With HSE06 hybrid DFT, we obtain for the cesium scandium bromide Cs<sub>2</sub>ScBr<sub>5</sub> (space group P4/mmm, No. 123) a calculated bandgap energy of 4.2 eV.

Calculations on ordered Hg<sub>0.8</sub>Zn<sub>0.2</sub>Se<sub>0.2</sub>Te<sub>0.8</sub> (space group R3m, No. 160) with DFT (PBEsol) yield a calculated bandgap energy of 0.0 eV.

Calculations on ordered Mg<sub>0.2</sub>Zn<sub>0.8</sub>S<sub>0.6</sub>Se<sub>0.4</sub> (space group Imm2, No. 44) with HSE06 hybrid DFT yield a calculated bandgap energy of 3.0 eV.

Calculations on the barium vanadium nickel arsenide BaVNiAs<sub>2</sub> (space group I-4m2, No. 119) (magnetic ordering: UUD) with DFT-LDA yield a calculated bandgap energy of 0.0 eV.

With HLE17, we obtain for Ge1 Hf2 Nb1 Si2 (space group Cmmm, No. 65) (with the lattice vectors of Hf<sub>2</sub>VSi<sub>2</sub>Ge) a calculated bandgap energy of 0.0 eV.

With HSE06 hybrid DFT, we obtain for bismuth(III) selenide (space group Pccn, No. 56) a calculated bandgap energy of 1.7 eV. Experiment gives Bi2Se3 (R-3m) a band gap of 0.3 eV (298 K).

With HSE06 hybrid DFT, we obtain for MnFe<sub>4</sub>Pt<sub>3</sub>Pd<sub>4</sub> intermetallic (space group Pmmm, No. 47) (shear strain of +3% between the [100] and [010] directions) (remark: not the ground state) a calculated bandgap energy of 0.0 eV.

With WC, we obtain for ScPt<sub>6</sub>Cd intermetallic (space group P4/mmm, No. 123) a calculated bandgap energy of 0.0 eV.

Calculations on C3Br5AuClN (space group P21/m) with HSE06+D3 (remark: doubtful: the cell's symmetry or starting geometry may have kept it from a lower structure) yield a calculated bandgap energy of 3.8 eV.

With HSE06 hybrid DFT, we obtain for BaSrHf2O6 (space group P4/mmm) a calculated bandgap energy of 5.2 eV.

With r2SCAN meta-GGA, we obtain for Al1 H1 O5 S1 (space group C2/c, No. 15) a calculated bandgap energy of 6.9 eV.

With DD-RSH-CAM+SOC, we obtain for the cadmium strontium oxide CdSr<sub>2</sub>O<sub>3</sub> (space group C2/c, No. 15) a calculated bandgap energy of 4.4 eV.

Calculations on the magnesium yttrium oxide Mg<sub>2</sub>Y<sub>2</sub>O<sub>5</sub> (space group P6<sub>3</sub>/mmc, No. 194) (with the lattice vectors of Mg<sub>2</sub>Sc<sub>2</sub>O<sub>5</sub>) with HSE06 hybrid DFT yield a calculated bandgap energy of 4.6 eV.

Calculations on Yb<sub>2</sub>AgAuIn<sub>4</sub> intermetallic (space group Amm2, No. 38) with DFT-LDA (remark: 4f levels left out) yield a calculated bandgap energy of 0.0 eV.

Calculations on Al3 Cu3 Nb1 Ni3 Ti2 (space group Imm2, No. 44) (at 10 GPa) with HSE06 hybrid DFT yield a calculated bandgap energy of 0.0 eV.

Calculations on the barium platinum iridium germanide BaPtIrGe<sub>2</sub> (space group I-4m2, No. 119) with HSE06 hybrid DFT yield a calculated bandgap energy of 0.0 eV.

Calculations on MgCd2Hg2Se5 (space group I-4m2) (+1.6% biaxial strain in the (001) plane, other dimensions held) with HSE06 hybrid DFT yield a calculated bandgap energy of 0.9 eV.

With rev-vdW-DF2, we obtain for thallium(I) fluoride (space group Pbcm, No. 57) a calculated bandgap energy of 2.9 eV.

Calculations on Sb1 Te3 (space group Cmcm, No. 63) with HISS+SOC yield a calculated bandgap energy of 0.0 eV.

With HSE06+D3, we obtain for oxammite (C<sub>2</sub>H<sub>10</sub>N<sub>2</sub>O<sub>5</sub>) (biaxial ε<sub>∥</sub> = +0.8%, (100) plane) a calculated bandgap energy of 5.1 eV.

With TM, we obtain for tetradymite-type Bi2Te2Se (space group R-3m) (+1.5% uniaxial strain along [1-100]) a calculated bandgap energy of 0.3 eV. In experiments on unstrained Bi2Te2Se (kawazulite, rhombohedral tetradymite-type, R-3m), the band gap is 0.3 eV (single crystal, 295 K, infrared reflectance with Kramers-Kronig analysis).

Calculations on B1 Br1 Cl1 I1 (space group P2<sub>1</sub>/m, No. 11) with HSE06+D3 yield a calculated bandgap energy of 4.5 eV.

Calculations on C<sub>3</sub>H<sub>5</sub>NS<sub>2</sub> (space group P-1, No. 2) (at 4.5 GPa) with PBE0 yield a calculated bandgap energy of 4.2 eV.

Calculations on the lanthanum cerium iron germanide LaCe<sub>2</sub>Fe<sub>3</sub>Ge<sub>9</sub> (space group Fmm2, No. 42) (biaxial ε<sub>∥</sub> = +1.5%, (001) plane) with SOGGA yield a calculated bandgap energy of 0.0 eV.